According to r²SCAN, HfNb3B4 (space group Pmm2) has a volume of 11.8 Å³ per atom.

At the r²SCAN level, NbS$_2$Ti (space group P2$_1$/m) shows a bulk modulus of 142 GPa.

At the r²SCAN+U level, KMnZrF7 (space group Cmcm) (remark: the magnetic order is undecided) shows a largest atomic moment of 4.28 μB, a magnetisation of 0.39 T and a lead of parallel spins over the best other order of 0.0 meV per magnetic atom.

At the r²SCANh level, RbMg2Se2Br (space group Pmc21) shows a theoretical least direct gap of 3.89 eV and a density of 3.40 g/cm³.

At the r²SCAN level, Sr3Au (space group R-3) shows a largest atomic moment of 0.01 μB, a magnetisation of 0.02 T, a size of the spin polarisation at Fermi level of 2 % and a lead of parallel spins over the best other order of 8 meV per magnetic atom.

According to r²SCAN+rVV10, BaPtTl$_2$ (space group R-3m) has a density of 10.64 g/cm³, a cohesive energy of 3.65 eV/atom and a states at Fermi level of 0.925 per eV per atom.

At the HSEsol level, Cs2MgHgF6 (space group R-3m) shows an energy of formation of -2.73 eV per atom.

At the PBE level, CsCl-type FTl shows an energy of formation of -1.61 eV per atom. In the lab, FTl (Pbcm) shows a formation enthalpy of -1.683 eV/atom (298 K).

At the HSE06 level, MnO$_6$Sb$_2$Tc (space group R3) shows a theoretical least direct gap of 2.23 eV.

At the r²SCAN level, Fe$_2$PSi (space group Pmn2$_1$) shows an energy of formation of -0.31 eV per atom.

At the r²SCAN level, SrPbFe2O5 (space group P4/nmm) shows an energy of formation of -1.87 eV per atom.

At the r²SCAN+rVV10 level, Cl$_7$CsFeW (space group P4$_2$/mmc) shows a volume of 25.1 Å³ per atom.

At the r²SCAN+rVV10 with independent particles and HSE06's gap level, Ag$_2$MoO$_4$ (space group Fd-3m) (gap: HSE06, wavelength: 589, thickness: 500) shows an electronic permittivity by independent particles of 4.92.

According to r²SCAN, F$_6$Sr$_2$Zn (space group Cmce) has a density of 4.90 g/cm³, an energy above competing phases of 42 meV/atom and a cohesive energy of 4.80 eV/atom.

At the r²SCAN level, TiGa4 (space group Cmcm) shows a density of 6.88 g/cm³, an energy above competing phases of 96 meV/atom, a cohesive energy of 3.43 eV/atom and a states at Fermi level of 0.50 per eV per atom.

According to r²SCAN+U+rVV10, BrCrO (space group Pmmn) has a volume of 17.4 Å³ per atom. Measurements on it find a volume of 17.40 Å³/atom (diffraction).

According to PBE, Fe$_5$Ga$_3$O$_{12}$ (space group P1) has a largest atomic moment of 3.61 μB, a magnetisation of 0.00 T and a lead of parallel spins over the best other order of -154 meV per magnetic atom.

According to r²SCAN, Cu$_3$F$_{12}$K$_3$Mn (space group C2/c) has a volume of 13.6 Å³ per atom.

At the r²SCAN+rVV10 level, ORb$_2$ (space group P-3m1) shows a density of 3.69 g/cm³ and a cohesive energy of 2.56 eV/atom. When ORb2 (Fm-3m) is measured, the cohesive energy is 2.57 eV per atom (atomization energy of the solid, per formula unit). When ORb2 (cubic, Fm-3m) is measured, the density is 4 g/cm³ (298 K).

According to r²SCAN, MnUN2 (space group Pmmn) has a volume of 14.1 Å³ per atom.

At the r²SCAN+U level, IrMg$_2$NiO$_6$ (space group R3) shows a density of 6.33 g/cm³.

At the PBE level, orthorhombic FeMnP (space group Pnma) shows a net moment of 0.80 μB per atom.

At the PBE level, CuN$_2$P (space group P4$_1$) (ISPIN = 1) shows an energy of formation of -0.01 eV per atom.

At the BEEF-vdW level, Al$_5$Tc$_2$ (space group C2/m) shows a net moment of 0.00 μB per atom.

According to a learned potential, on a structure that the potential relaxed and DFT didn't, BiNiO$_6$Re (space group P2$_1$) has a volume by a learned potential, on a structure that it relaxed and DFT didn't of 12.45 Å³ per atom, a formation energy by a learned potential, on a structure that it relaxed and DFT didn't of -1.398 eV per atom and an energy above rivals by a learned potential, on a structure that it relaxed and DFT didn't of 44 meV per atom.

According to r²SCAN, α-CsFO$_2$S has a theoretical least direct gap of 5.01 eV.

According to r²SCAN, CrScTe$_6$ (space group R-3) has a volume of 32.4 Å³ per atom.

According to r²SCAN, Hg$_3$IrK (space group Pm-3m) has an energy of formation of -0.10 eV per atom.

At the PBE level, AlSi$_7$ (space group I-42m) shows a theoretical band gap of 0.00 eV.

According to r²SCAN+U+rVV10, Cl$_6$ScV (space group C2/c) (remark: the magnetic order is undecided) has a net moment of 0.00 μB per atom.

At the r²SCAN level, Mn$_2$N$_4$Sn (space group Fd-3m) shows a density of 6.33 g/cm³ and a cohesive energy of 4.42 eV/atom.

At the r²SCAN level, AgCuFe2Te4 (space group I-42m) shows a largest atomic moment of 3.38 μB, a magnetisation of 0.00 T and a lead of parallel spins over the best other order of -312 meV per magnetic atom.